DFT results

| Crystal | Space group | Case | Method | Remark | Result | measured |
|---|---|---|---|---|---|---|
| KFeSe2 (001) | C2/c | 5.2 Å film | GGA-PBE | not the ground state | E_vac − E_VBM 4.64 eV | - |
| InGaAlAs3 | P3m1 | neutral As-on-In antisite, 24-atom cell | r²SCAN | - | calculated gap between the highest occupied and lowest unoccupied levels 0.076 eV | - |
| CoCu | P63/mmc | (10-10) surface, 6.5 Å film | GGA-PBEsol | - | DOS within ~0.2 eV of EF 1.059 states/eV per atom; spin polarization near the Fermi level -70.18 %; highest spin magnetic moment among all atomic sites 1.659 Bohr magnetons | - |
| Zr3Si2 (100) | P4/mbm | 7.1 Å film | GGA-PBE | - | DOS within ~0.2 eV of EF 1.118 states/eV per atom | - |
| In2TeS | Cm | - | HSE06@PBE | doubtful: a single step from semilocal orbitals may not be sound here | calculated energy band gap 0.19 eV | - |
| SiS2 | - | slab cut parallel to the (110) plane, about 14 Å thick, with O for the outermost S | GGA-PBE | - | mean nearest-neighbour (NN) spacing 2.029 Å; thickness d from the bottommost to the topmost atom 12.53 Å; shortest interatomic distance between a substituted site and the remainder of the film 1.534 Å | - |
| BiSbTe3 | R3m | isolated sheet, 2 layers | HSE06@PBE | doubtful | EA 4.13 eV | - |
| tetragonal PbTiO3 | P4mm | neutral Ti-on-Pb antisite, 30-atom cell | GGA-PBE | doubtful: the moment doesn't fit the electron count, so bands are partly filled on this k-mesh | net spin magnetization integrated over the cell 1.291 Bohr magnetons; highest spin magnetic moment among all atomic sites 1.030 Bohr magnetons | - |
| LiSbS2 | C2/c | point defect Sn_Sb, under +0.5% of biaxial strain in the (100) plane ({112} on the underlying tetragonal axes), 25% Sn | GGA-PBEsol | - | a-axis lattice constant 7.567 Å; b-axis lattice constant 7.634 Å; c-axis lattice parameter 6.617 Å; mean dopant-site bond length (CN = 6) 2.711 Å; relative change in volume per atom -0.476 % | - |
| CrMnB8 | C2/m | - | GGA-PBE | - | minimum nearest-neighbour distance 1.724 Å | - |
| PtPdGeSi | Pmc2_1 | neutral point defect Pt_i, 32-atom cell, from the pure elements | r²SCAN | - | formation energy E_f 1.12 eV | - |
| ZrTiS4 | P-3m1 | - | r2SCAN+D3(BJ) | - | calculated largest eigenvalue gap in the neighborhood of the Fermi level 0.522 eV; calculated gap between the highest occupied and lowest unoccupied levels 0.522 eV | - |
| Ti | Cmcm | - | WC | - | DOS within ~0.4 eV of EF 1.190 states/eV per atom | - |
| Pt8GeSi3 | C2/m | neutral Ge-on-Pt antisite (next to 2 Ge, 6 Pt and 2 Si), 24-atom cell | GGA-PBEsol | - | DOS within ~0.4 eV of EF 0.358 states/eV per atom | - |
| CoPt | - | (110) film, about 11 Å thick, with Al for the outermost Pt | GGA-PBEsol | - | electron work function 4.63 eV | - |
| rhombohedral WS2 | - | isolated sheet, 1 layer | GGA-PBE | - | E_vac − E_VBM 5.69 eV | WS2 (R3m): ionisation energy = 5.74 eV (film, 1 layer) |
| GaAl4As5 | R3m | - | PBE+D3(BJ) | doubtful: it includes the strain energy of another functional's geometry | formation enthalpy -0.40 eV atom⁻¹ | - |
| scotlandite (PbSO3) | - | (010)-oriented surface, 5.3 Å film | r²SCAN | - | mean nearest-neighbour (NN) spacing 1.695 Å; film thickness (nucleus to nucleus) 4.754 Å; minimum nearest-neighbour distance 1.481 Å | - |
| BaCO3 | Pnma | (001) surface, 4.4 Å film | DFT-LDA | - | mean nearest-neighbour (NN) spacing 1.551 Å; film thickness (nucleus to nucleus) 3.833 Å; minimum nearest-neighbour distance 1.288 Å | - |
| SnSiC2 | P-4m2 | - | optB88-vdW | - | average volume per atom 13.5 Å³/atom | - |
| δ′-LiAl3 (111) | - | 16.3 Å film | GGA-PBE | - | mean nearest-neighbour (NN) spacing 2.813 Å; film thickness (nucleus to nucleus) 14.23 Å; minimum nearest-neighbour distance 2.789 Å | - |
| YScN2 (110) | P4/mmm | 4.7 Å film | HSE03 | - | calculated minimum direct band gap 1.244 eV | - |
| Ge7Si3 | Imm2 | - | PET-OMat-S (machine-learned potential) | - | bulk modulus K 65 GPa | - |
| CuSnO2 | P4mm | - | rev-vdW-DF2 | - | a-axis lattice constant 3.828 Å; c-axis lattice parameter 4.360 Å | - |
| NbMnP (010) | Pnma | 7.1 Å film | GGA-PBEsol | - | magnetization M 0.41 μB/atom | - |
| In4PAs3 | R3m | neutral point defect v_As (site 3 of 3), 32-atom cell, from the pure elements | AM05 | doubtful: it includes the strain energy of another functional's geometry | formation energy E_f 2.42 eV | - |
| FeB-type TiSi | - | - | GGA-PBE | - | a-axis lattice constant 6.538 Å; b-axis lattice constant 3.651 Å; c-axis lattice parameter 5.010 Å; crystal density 4.219 g/cc; mean nearest-neighbour (NN) spacing 2.489 Å; minimum nearest-neighbour distance 2.410 Å | a = 6.55, b = 3.64, c = 4.99 Å (published cell of synthetic TiSi, on the paper's own axes), density = 4.21 g/cm³ (X-ray) |
| BeZnO2 (110) | I-42d | 6.1 Å film | GGA-PBE | - | E_vac − E_VBM 6.21 eV | - |
| AlH3 | R-3c | (11-20) surface, 6.6 Å film | GGA-PBE | - | E_vac − E_VBM 6.28 eV | - |
| GaAlPAs | P3m1 | - | AM05 | - | calculated largest eigenvalue gap in the neighborhood of the Fermi level 1.179 eV; calculated gap between the highest occupied and lowest unoccupied levels 1.179 eV | - |
| CdZnTe2 | Pmn21 | (100) surface, 9.0 Å film | RPBE | - | calculated minimum direct band gap 1.897 eV | - |
| Ta2Si3C5 | R3m | neutral Li interstitial, 40-atom cell | GGA-PBEsol | - | largest atomic shift in the host crystal 0.656 Å | - |